First-principles data

cadmium sulfide CdS (P63mc, hexagonal), with the lattice vectors of CdSe
functional: DFT-PBEsol
me*: 0.10 m_e
measured: unstrained CdS (wurtzite, P63mc): electron mass = 0.205 m_e (single crystal, exciton magneto-absorption)

niobium carbide NbC (P63mc, hexagonal), pressurized to 10 GPa
functional: PET-OMat-S (machine-learned potential)
ΔH relative to the zinc blende (B3) phase: -140.4 meV/atom

MoTiCN (P3m1, trigonal), uniaxial strain ∥ [1-100]: -1%
functional: AM05
average volume per atom: 10.0 Å³ per atom

Pt-Au compound PtAu (P-6m2, hexagonal)
functional: DFT-PBE
wavenumber of the lowest-lying optical phonon at the Brillouin zone centre (negative if imaginary): 33.54 cm^-1

indium lead vanadium oxide InPb2VO6 (Amm2, orthorhombic)
functional: DFT-PBEsol
orientationally averaged effective hole mass (harmonic average): 0.529 m_e

Ta3Ru2 (P4/mmm), at 3 GPa
functional: DFT-PBEsol
a: 3.173 Å
lattice parameter c: 15.62 Å
mass density: 15.73 g/cm3
mean nearest-neighbour distance: 2.726 Å
shortest Ta–X distance (X in the first shell): 2.705 Å
first-shell Ta bond distance (max.): 3.273 Å

W2TiVO8 (Pmmm)
functional: DFT-PBE
remark: doubtful
formation enthalpy: -2.27 eV atom⁻¹

ordered HgSe0.4Te0.6 (R3m, rhombohedral), biaxially strained by +2% in the (001) plane
functional: Stillinger-Weber (force field)
average volume per atom: 32.1 Å³ per atom

HfCs4GeCl12 (R-3m, rhombohedral)
functional: DFT-HSE06
computed smallest direct gap: 3.964 eV

ordered Zr0.5Hf0.5SSe (P-3m1, trigonal)
functional: rev-vdW-DF2
remark: doubtful: it includes the strain energy of another functional's geometry
formation enthalpy: -1.56 eV atom⁻¹

nickel boride Ni3B (R-3c, rhombohedral)
functional: SevenNet-0 (machine-learned potential)
formation enthalpy: -0.16 eV atom⁻¹
measured: Ni3B (orthorhombic, Pnma): formation enthalpy = -88.9 kJ/mol (298 K)

ScB2N3 (Fmm2, orthorhombic), with the lattice vectors of AlB2N3
functional: rVV10
remark: doubtful
orientationally averaged effective hole mass (harmonic average): 1.920 m_e

iridium platinum nickel silicide IrPt2NiSi4 (Pm, monoclinic)
functional: revTPSS
near-Fermi-level density of states (DOS, window half-width ≈ 0.2 eV): 0.248 states/eV per atom

Ta2NbN3 (P-6)
functional: SevenNet-l3i5 (machine-learned potential)
average volume per atom: 11.7 Å³ per atom

cobalt nickel silicide CoNi3Si4 (Pm, monoclinic)
functional: DFT-PBE
remark: doubtful: it includes the strain energy of another functional's geometry
formation enthalpy: -0.51 eV atom⁻¹

PbSnSbBi (R3m), at 1.5 GPa
functional: DFT-PBE
remark: doubtful
mean carrier speed at the Fermi energy: 8.549 10⁵ m/s

α-Ge3N4, uniaxial strain ∥ [1-100]: -1.5%
functional: PET-OMAD-S (machine-learned potential)
strain energy Es: 2.001 meV/atom
longitudinal stress in uniaxial tension (+) or compression (−): -3.349 GPa

molybdenum rhenium sulfide MoReS4 (P-6m2, hexagonal), with the lattice vectors of MoReSe4
functional: DFT (LDA)
near-Fermi-level density of states (DOS, window half-width ≈ 0.2 eV): 0.486 states/eV per atom

titanium nitride TiN
functional: DFT-PBE
near-Fermi-level density of states (DOS, window half-width ≈ 0.2 eV): 0.394 states/eV per atom
mean carrier speed at the Fermi energy: 7.443 10⁵ m/s

bismuth aluminum iron oxide Bi2AlFeO6 (R3, rhombohedral)
functional: mBJ
remark: not the ground state
me*: 3.42 m_e

rutile GeO2, biaxially strained by +2% in the (001) plane
functional: revPBE+D3
computed smallest direct gap: 0.672 eV
measured: unstrained GeO2 (rutile, P42/mnm): band gap = 4.6 eV (single crystal, spectroscopic ellipsometry)

ordered Sn1.5Ge0.5SiN4 (C2, monoclinic), uniaxial strain ∥ [010]: +1.6%, transverse dimensions constant
functional: DFT-PBE
mean nearest-neighbour distance: 1.829 Å
shortest Ge–X distance (X in the first shell): 1.917 Å
first-shell Ge bond distance (max.): 1.922 Å

vanadium platinum silicide VPtSi (F-43m, cubic), pressurized to 16 GPa
functional: DFT-PBE
near-Fermi-level density of states (DOS, window half-width ≈ 0.2 eV): 0.727 states/eV per atom
mean carrier speed at the Fermi energy: 1.726 10⁵ m/s
spin polarization P close to the Fermi level: 92.54 %
maximum site-projected spin moment: 0.958 μB

ordered Mg0.4Cd0.6O (I-4m2, tetragonal)
functional: SCAN
remark: doubtful: it includes the strain energy of another functional's geometry
formation enthalpy: -1.86 eV atom⁻¹